Calculated properties

MACE-MPA-0 (machine-learned potential) gives Ru3PtNi3Ge4 [P3m1] (-2.25% biaxial strain in the (0001) plane) a strain energy per atom of 12.82 meV atom⁻¹ and a mean in-plane stress σ_∥ (positive = tensile) of -6.237 GPa.
r²SCAN predicts that orthorhombic LiMo3O4 [Cmmm, No. 65] (under an applied pressure of 20 GPa) has a V/N of 8.9 Å^3/atom.
GGA-PBEsol gives InGaS3 [R3c] (+3% biaxial strain in the (0001) plane) a V/N of 20.6 Å^3/atom.
PBE+D3(BJ) gives trigonal ordered MoS1.5Se0.5 [P3m1, No. 156] (under biaxial strain of +1.5% in the (0001) plane) a lattice constant a of 3.226 Å, a cell length c of 12.17 Å, a mass density of 5.556 g/cm^3, an average nearest-neighbor distance of 2.432 Å, a minimum distance from Se to its nearest neighbors of 2.526 Å and a longest center-to-vertex distance in the Se coordination polyhedron of 2.526 Å.
PBE0 gives Hf3ZrO8 [P-4m2] a calculated minimum direct band gap of 6.760 eV.
In experiments on unstrained HfO2 (monoclinic, P21/c), the smallest direct gap is 5.61 eV (powder, 300 K, diffuse reflectance). HSE gives tetragonal hafnium dioxide (HfO2) [I41/amd, No. 141] (lattice fixed to that of TiO2) a calculated minimum direct band gap of 6.463 eV.
MS2 gives monoclinic Hf8C3N3 [Cm, No. 8] (Cm ordering, 50% unlike pairs) a density of states N(E) averaged over approximately E_F ± 0.4 eV of 0.433 states/eV per atom.
In the lab, unstrained ZnSb (Pbca) shows a volume of 24.41 Å³/atom (diffraction). r²SCAN predicts that orthorhombic ZnSb [Pbca] (-1% uniaxial strain along [100]) has a V/N of 24.3 Å^3/atom.
r²SCAN gives cubic Na3CuI4 [P-43m, No. 215] a formation energy per atom of -1.19 eV/atom.
GGA-PBE gives orthorhombic BaFe2P2I2 [Immm, No. 71] (antiferromagnetic order between adjacent (100) planes) a calculated energy gap of 0.00 eV.
r²SCAN predicts that monoclinic ordered CoGe0.25Si0.75 [P21, No. 4] (under an applied pressure of 5 GPa) has a V/N of 10.7 Å^3/atom.
GFN1-xTB (tight binding) predicts that monoclinic W2Mo2S7Se [Pm, No. 6] (remark: doubtful: it relaxed to a cell whose proportions differ from the given one's by over 8%) has a conduction-band effective mass of 0.79 mₑ.